TASK predicts that SrRuCoO6 [P312] (remark: doubtful) has a largest atomic spin magnetic moment of 1.322 μB.

r²SCAN+rVV10 gives a substitutional Hf impurity at the Sc site (HfSc) in Li2YScSe4 [P2/m] (1 in 4) a substitution energy of 1.65 eV.

r²SCAN gives a substitutional vanadium impurity at the Ti site in a sheet of TiS2I2 (1 in 8) an ionization potential of 6.10 eV.

PET-OMat-S (machine-learned potential) gives Cr3C2 (chrome carbide) [Cmcm] a mean atomic volume of 8.9 A^3/atom. In experiments on Cr3C2 (Pnma), the volume is 9.02 Å³/atom (diffraction).